Formula	Space group	Case	Theory	Remark	Result	measured
ferroelectric orthorhombic O₂Zr	-	-	PBEsol+D3(BJ)	-	⟨ε_∞⟩ 5.526; n_avg (long-wavelength limit, mean over directions) 2.351	O2Zr (phase not stated): refractive index 2.1 (at 633 nm); O2Zr (tetragonal, P42/nmc): electronic permittivity 4.9 (orientation average)
Cu₄OS	P4̄3m, no. 215	-2% uniaxial strain along [111]	DFT-PBEsol	doubtful	⟨ε_∞⟩ 9.962; n_avg (long-wavelength limit, mean over directions) 3.156	-
ordered Al₀.₅In₀.₅N	Cm, no. 8	-	r2SCAN+D3(BJ)	-	⟨ε_∞⟩ 5.564; n_avg (long-wavelength limit, mean over directions) 2.359	-
SeTe₂Zn₃	P3m1, no. 156	-	DFT (LDA)	doubtful	⟨ε_∞⟩ 9.525	-
ordered In₀.₅Ga₀.₅S	P6̄m2, no. 187	+3% uniaxial strain along [0001], other dimensions held	PBE+D3(BJ)	doubtful	⟨ε_∞⟩ 6.453; n_avg (long-wavelength limit, mean over directions) 2.540	-
Al₂As₂GaP	P3m1, no. 156	+2% biaxial strain in the (0001) plane	DFT-PBEsol	doubtful	⟨ε_∞⟩ 10.64; n_avg (long-wavelength limit, mean over directions) 3.261	-
w-AlN	-	at 3 GPa	DFT (LDA)	-	⟨ε_∞⟩ 4.518; n_avg (long-wavelength limit, mean over directions) 2.126; birefringence Δn (n_e − n_o) 0.051	AlN (P63mc) at ambient pressure: electronic permittivity 4.6, refractive index 2.2
wurtzite ZnO	P63mc	-	DFT-PBE	doubtful	⟨ε_∞⟩ 5.081	electronic permittivity 3.7 (optical frequencies)
ordered In₀.₂₅Al₀.₇₅N	P3m1, no. 156	at 2 GPa	DFT-PBE	-	⟨ε_∞⟩ 5.272	-
NaCl-type BaO	-	-	DFT-PBEsol	-	⟨ε_∞⟩ 4.378; n_avg (long-wavelength limit, mean over directions) 2.092; birefringence Δn (n_e − n_o) 0.000	electronic permittivity 3.83 (rocksalt), refractive index 1.98 (at 589.3 nm, 293 K)
marcasite-type OsP2	Pnnm	-	DFT-PBE	doubtful	⟨ε_∞⟩ 18.18	-
zincblende GaN	-	at 2 GPa	DFT-PBEsol	-	⟨ε_∞⟩ 5.877	GaN (zinc blende, F-43m) at ambient pressure: electronic permittivity 5.35 (single crystal, 300 K)
AsMg₂RbSe	I4̄m2, no. 119	-	DFT-PBE	doubtful	⟨ε_∞⟩ 6.179; n_avg (long-wavelength limit, mean over directions) 2.486	-
BN	F-43m	-	DFT (LDA)	-	⟨ε_∞⟩ 4.563; n_avg (long-wavelength limit, mean over directions) 2.136; birefringence Δn (n_e − n_o) 0.000	electronic permittivity 4.5 (cubic, 300 K), refractive index 2.117 (zincblende, nominally at 540-590 nm); BN (hexagonal layered (hBN), P63/mmc): size of the birefringence 0.9 (single crystal, at 250 nm, optically negative, imaging spectroscopic ellipsometry)
O₆SnSr₂Ti	P4mm, no. 99	on the lattice of Ba2SnTiO6	DFT-PBE	-	⟨ε_∞⟩ 4.751; n_avg (long-wavelength limit, mean over directions) 2.180; birefringence Δn (n_e − n_o) -0.079	-
rocksalt AgCl	Fm3̄m, no. 225	on the lattice of NaCl	DFT-PBE	-	⟨ε_∞⟩ 4.805; n_avg (long-wavelength limit, mean over directions) 2.192; birefringence Δn (n_e − n_o) 0.000	unstrained AgCl (Fm-3m): electronic permittivity 4 (square of refractive index); unstrained AgCl (face centered cubic, Fm-3m): refractive index 1.98 (at 10000 nm)
RbBr	Fm-3m	on the lattice of RbCl	DFT-PBEsol	-	⟨ε_∞⟩ 2.782; n_avg (long-wavelength limit, mean over directions) 1.668; birefringence Δn (n_e − n_o) 0.000	unstrained RbBr (Fm-3m): refractive index 1.553 (powder, at 589 nm, grain immersion in white light); unstrained RbBr (NaCl structure, Fm-3m): electronic permittivity 2.33 (square of refractive index)
ordered SnS₁.₅Se₀.₅	P3m1, no. 156	-	PBE+D3(BJ)	doubtful	⟨ε_∞⟩ 9.067	-
GaAl3P2As2	P3m1	-	DFT (LDA)	doubtful	⟨ε_∞⟩ 9.869; n_avg (long-wavelength limit, mean over directions) 3.142	-
zincblende AlSb	-	+3% uniaxial strain along [001], other dimensions held	DFT-PBE	doubtful	⟨ε_∞⟩ 12.10	unstrained AlSb (F-43m): electronic permittivity 10 (300 K)
Sc3InAl2N6	Cm	-	DFT-PBEsol	doubtful	⟨ε_∞⟩ 8.568; n_avg (long-wavelength limit, mean over directions) 2.927	-
ordered Mg₀.₅Zn₀.₅O	P3m1, no. 156	-3% biaxial strain in the (10-10) plane, other dimensions held	r2SCAN+D4	-	⟨ε_∞⟩ 3.659; n_avg (long-wavelength limit, mean over directions) 1.913	-
sphalerite TeZn	-	+2.25% biaxial strain in the (001) plane	DFT-PBEsol	doubtful	⟨ε_∞⟩ 9.193; n_avg (long-wavelength limit, mean over directions) 3.032	unstrained TeZn (F-43m): electronic permittivity 7.28 (300 K), refractive index 2.98 (visible)
CdMgO₃Zn	P3m1, no. 156	+2% biaxial strain in the (11-20) plane, other dimensions held	DFT-PBEsol	doubtful	⟨ε_∞⟩ 5.277; n_avg (long-wavelength limit, mean over directions) 2.297	-
HfO₆PbSr₂	P4/mmm, no. 123	-	DFT-PBEsol	doubtful	⟨ε_∞⟩ 4.981; n_avg (long-wavelength limit, mean over directions) 2.232	-
zincblende SeZn	F4̄3m, no. 216	-	DFT (LDA)	doubtful	⟨ε_∞⟩ 7.525; n_avg (long-wavelength limit, mean over directions) 2.743	electronic permittivity 5.9, refractive index 2.4 (at 2500 nm)
GeO₄Ti	Cmmm, no. 65	+1% biaxial strain in the (010) plane, other dimensions held	DFT-PBEsol	doubtful	⟨ε_∞⟩ 6.069	-
Sr2ZrTiO6	I4/m	-1% uniaxial strain along [001]	r2SCAN+D3(BJ)-ATM	-	⟨ε_∞⟩ 4.833; n_avg (long-wavelength limit, mean over directions) 2.198; birefringence Δn (n_e − n_o) 0.022	-
HfTiO4	P-421m	-	DFT-PBE	-	⟨ε_∞⟩ 6.085; n_avg (long-wavelength limit, mean over directions) 2.467; birefringence Δn (n_e − n_o) 0.150	HfTiO4 (orthorhombic, Pbcn): refractive index 2.2 (film, at 550 nm, annealed, XPS Hf:Ti 0.38:0.62)
rhombohedral KNbO₃	-	+1% uniaxial strain along [11-20]	DFT-PBE	-	⟨ε_∞⟩ 5.102; n_avg (long-wavelength limit, mean over directions) 2.259	unstrained KNbO3 (Amm2): electronic permittivity 4.69, refractive index 2.2 (single crystal, at 633 nm)
ordered In₀.₂₅Ga₀.₇₅P	R3m, no. 160	-1.5% biaxial strain in the (0001) plane	DFT-PBEsol	doubtful	⟨ε_∞⟩ 10.84; n_avg (long-wavelength limit, mean over directions) 3.292	-
N₂Sr₂Zn	I4/mmm, no. 139	+2% biaxial strain in the (100) plane, other dimensions held	DFT-PBEsol	doubtful	⟨ε_∞⟩ 6.387; n_avg (long-wavelength limit, mean over directions) 2.527	-